Compound	Space group	System	Method	Remark	Result	experiment
MgB2SiO6	R-3	-	PBEsol	-	effective mass of electrons 1.30 m_0	-
GaAl3N3P	Cm	+1.5% biaxial strain in the (010) plane	HISS	doubtful	calculated band gap E_g 0.82 eV	-
MgSiO₃	R3c	external pressure of 1.5 GPa	rigid-ion Morse (force field)	-	cell volume per atom 8.8 Å3/atom	MgSiO3 (Pbca) at ambient pressure: volume 10.41 Å³/atom (diffraction)
KCu₂SbSe₄	I-42m	-	r²SCAN	-	lowest zone-center optical phonon frequency (negative if imaginary) 21.99 cm⁻¹	-
WTa3Se4Te4	P3m1	-	r2SCAN+rVV10	-	cell volume per atom 24.2 Å3/atom	-
Ga₄Al₂P₃As₃	P-4m2	-	r2SCAN+D4	-	directionally averaged hole effective mass (harmonic mean) 0.226 m_0	-
InAlN2	R-3m	at 10 GPa	PBEsol	-	cell volume per atom 10.0 Å3/atom	-
SrScZn2Ga2	P-3m1	-	PBEsol	-	elastic constant C33 89.62 GPa; elastic constant C44 35.39 GPa; VRH Poisson's ratio 0.204; polycrystalline P-wave velocity 4.729 km/s; polycrystalline transverse sound velocity 2.885 km/s; Debye temperature from elastic constants 347.7 K	-
CaSiGeO₅	C2/c	-	r2SCAN+rVV10	-	formation energy from the elements -2.81 eV/atom	-
Mg₂Cd₂STe₃	Pmm2	-	r²SCAN	-	formation energy from the elements -0.90 eV/atom	-
RaNiBr6	R-3m	-	PET-MAD-S 1.6 (machine-learned potential)	without LO-TO splitting	highest Γ-point phonon frequency 261 cm⁻¹	-
yttrium lutetium indium fluoride YLuInF₇	Amm2	-	r²SCAN	-	formation energy from the elements -3.87 eV/atom	-
Ga-Ag compound GaAg₃	P-6m2	in the unit cell of AuAg₃	MS-PBEl	doubtful	mean magnitude of the group velocity on the Fermi surface 11.43 10⁵ m/s	-
Cd₂PbS₂Se	P1	in the unit cell of Cd₂HgS₂Se	r²SCAN	-	lowest zone-center optical phonon frequency (negative if imaginary) 21.65 cm⁻¹	-
RbSbTe₂	R-3m	-	r²SCAN	-	cell volume per atom 37.7 Å3/atom	-
Mg-Pt-Rh-In compound MgPtRhIn	F-43m	-	PBEsol	-	mean density of states in a window of roughly ±0.2 eV centred on E_F 0.537 states/eV per atom; mean magnitude of the group velocity on the Fermi surface 4.706 10⁵ m/s; ħω_p (directional average) 5.348 eV; ρ × λ (directional average) 10.89 10⁻¹⁶ Ω m²	-